## RbLaSe2 (space group P-3m1)
PET-OMAD-S (machine-learned potential) results
volume per atom: 34 Å³/atom
lab value: RbLaSe2 (R-3m): volume 33.60 Å³/atom (153 K, diffraction)

## LiCdP (space group R-3m)
r²SCAN results
volume per atom: 19 Å³/atom

## Ba2IrNiO6 (space group Fm-3m), +3% (001) biaxial strain
r2SCAN+rVV10 results
volume per atom: 13 Å³/atom

## Nb5WSn2 (space group P-4m2)
PBEsol results
volume per atom: 18 Å³/atom

## BeZn3S4 (space group P-43m)
BEEF-vdW results
volume per atom: 19 Å³/atom

## Zn2Hg4STe5 (space group P3m1)
PET-OMAD-S (machine-learned potential) results
volume per atom: 31 Å³/atom

## SrNiGe3 (space group I4mm)
vdW-DF3-opt2 results
volume per atom: 19 Å³/atom

## GaSbO3 (space group R3m), external pressure of 1.5 GPa
PBEsol results
volume per atom: 12 Å³/atom

## VMnSi2 (space group F-43m)
PBEsol results
volume per atom: 12 Å³/atom

## CsRbLiInH6 (space group P3m1), +0.8% (0001) biaxial strain
r²SCAN results
volume per atom: 17 Å³/atom

## LiH (space group R3m), -4.5% biaxial strain in the (0001) plane
r2SCAN+D4 results
volume per atom: 7 Å³/atom
lab value: unstrained LiH (Fm-3m): volume 8.45 Å³/atom (diffraction)

## CaLaPd2As2 (space group P-3m1)
r2SCAN-L results
volume per atom: 22 Å³/atom

## TlGa2AlAs4 (space group I-42m)
r²SCAN results
volume per atom: 24 Å³/atom

## ordered SrMg0.5Zn0.5 (space group R3m)
r²SCAN results
volume per atom: 39 Å³/atom

## MgLaPd2Ge (space group I-4m2)
MS2 results
volume per atom: 20 Å³/atom

## NbCu3 (space group I4/mmm)
r²SCAN results
volume per atom: 13 Å³/atom

## ordered Ga0.2Al0.8N (space group Immm), +3% [010] uniaxial strain
PBEsol results
volume per atom: 9 Å³/atom

## ErZrTi2P2 (space group I4mm)
HSE06 results
remark: doubtful
volume per atom: 18 Å³/atom

## MoRu2Ni (space group P-6m2), at 3 GPa
r2SCAN+rVV10 results
volume per atom: 13 Å³/atom

## W3Cu2 (space group I4/mmm)
HSE12s+SOC results
volume per atom: 14 Å³/atom

## Na3MoO3F3 (space group R3), -3% (0001) biaxial strain
PBEsol results
volume per atom: 13 Å³/atom
lab value: unstrained Na3MoO3F3 (R3): volume 13.31 Å³/atom (diffraction)

## L10 InMg
PBEsol results
volume per atom: 22 Å³/atom
lab value: volume 23.03 Å³/atom (diffraction)

## BaMg2Pt (space group R3m)
MACE-MPA-0 (machine-learned potential) results
volume per atom: 29 Å³/atom

## MgCd5S6 (space group Cm)
PET-MAD-S 1.6+D3(BJ) (machine-learned potential) results
volume per atom: 24 Å³/atom

## ordered AgBr0.2I0.8 (space group I4/mmm)
optB88-vdW results
volume per atom: 28 Å³/atom

## ordered Ga0.5Sc0.5YN2 (space group Cm)
PBEsol results
volume per atom: 13 Å³/atom

## Pt (space group I4/mmm)
TPSS results
volume per atom: 15 Å³/atom
lab value: Pt (Fm-3m): volume 15.09 Å³/atom (diffraction)

## Cd3Se2Te (space group Imm2)
r²SCAN results
volume per atom: 31 Å³/atom

## MnGaSi (space group I4/mmm), +2% (001) biaxial strain
PBEsol results
volume per atom: 13 Å³/atom

## Re2MoS5Te (space group Cm)
rVV10 results
volume per atom: 20 Å³/atom

## ZrV2Ga4 (space group I4/mmm)
r²SCAN results
volume per atom: 15 Å³/atom

## TaNb5In2 (space group I4/mmm)
r²SCAN results
volume per atom: 19 Å³/atom